Within DFT (LDA), trititanium aluminide (I4/mmm) is found to have a volume of 16 Å³ per atom. When Ti3Al (P63/mmc) is measured, the volume is 16.72 Å³/atom (300 K, diffraction).

Mo2Al (Fmmm) was studied in DFT-PBEsol, where its volume equals 15 Å³ per atom.